DFT results

Q: What does HSE06 give for Hf2Ni3CuAl2 (P3m1)?
A: The density of states within about 0.4 eV of the Fermi level is 0.347 states/eV per atom.

Task: estimate the r2SCAN+SOC result for ordered CuGa$_{0.5}$Al$_{1.5}$ (P-4m2) (remark: doubtful).
Answer: density of states within about 0.4 eV of the Fermi level 0.293 states/eV per atom

Task: estimate the AM05 result for a neutral Nb vacancy (site 2 of 5) in Nb14MoRh (P4/mmm) (32-atom cell).
Answer: density of states within about 0.4 eV of the Fermi level 1.001 states/eV per atom

Task: estimate the PBEsol result for neutral Ge on the Si site (GeSi) in ordered LaRuGe$_{0.5}$Si$_{0.5}$ (P4mm) (24 atoms per supercell).
Answer: density of states within about 0.4 eV of the Fermi level 0.701 states/eV per atom

Q: What does r²SCAN give for a Co dopant on a Mn site (CoMn) in Pd$_{5}$MnS (P4/mmm) (sublattice concentration 1/4)?
A: The density of states within about 0.4 eV of the Fermi level is 0.409 states/eV per atom, the spin polarisation near the Fermi level is 4.33 %, the net spin moment of the cell is 18.09 μB and the largest spin moment on one atom is 4.411 μB.

Q: What does r²SCAN give for the neutral Zn vacancy (VZn) (site 3 of 4) in Zn$_{11}$Sr$_{3}$ (C2/m) (28 atoms per supercell)?
A: The density of states within about 0.4 eV of the Fermi level is 0.424 states/eV per atom.

Q: What does mBEEF give for TiSn$_{2}$Te$_{5}$Se (Cm)?
A: The density of states within about 0.4 eV of the Fermi level is 0.629 states/eV per atom.

Task: estimate the SG4 result for neutral Au on the Zr site (AuZr) (11-fold site) in Bi$_{2}$AuZr$_{6}$ (P31m) (27 atoms per supercell).
Answer: density of states within about 0.4 eV of the Fermi level 0.828 states/eV per atom

Task: estimate the mBEEF result for neutral Se on the Te site (SeTe) (site 4 of 5) in InSb$_{3}$SeTe$_{5}$ (R3m) (40 atoms per supercell).
Answer: density of states within about 0.4 eV of the Fermi level 0.128 states/eV per atom

Q: What does PBEsol give for Co$_{2}$Mg$_{2}$Si (P4/mbm)?
A: The density of states within about 0.4 eV of the Fermi level is 0.592 states/eV per atom.

Q: What does r2SCAN+SOC give for a Cu dopant on a W site (CuW) in Rh$_{3}$W (P6$_{3}$/mmc) (sublattice concentration 1/6)?
A: The density of states within about 0.4 eV of the Fermi level is 0.799 states/eV per atom.

Task: estimate the HSE06 result for Zn substituting for Ge in hexagonal Mn3Ge (P63/mmc) (1 in 6).
Answer: density of states within about 0.4 eV of the Fermi level 0.475 states/eV per atom, spin polarisation near the Fermi level -52.53 %, net spin moment of the cell 76.04 μB and largest spin moment on one atom 4.323 μB

Q: What does LDA give for L12 Ir$_{3}$V?
A: The density of states within about 0.4 eV of the Fermi level is 0.671 states/eV per atom.

Task: estimate the HSE06 result for Sr2Mn3As2O2 (C2/m).
Answer: density of states within about 0.4 eV of the Fermi level 0.120 states/eV per atom, spin polarisation near the Fermi level -25.12 % and largest spin moment on one atom 4.532 μB
When Sr2Mn3As2O2 (I4/mmm) is measured, the ordered moment is 3.5 μB (for Mn, 4 K, neutron powder diffraction).

Task: estimate the LDA result for ordered In$_{1.5}$Ga$_{0.5}$SbBi (C2).
Answer: density of states within about 0.4 eV of the Fermi level 0.091 states/eV per atom

Q: What does HSE12s give for ordered NbWS$_{3.5}$Te$_{0.5}$ (P3m1)?
A: The density of states within about 0.4 eV of the Fermi level is 0.398 states/eV per atom.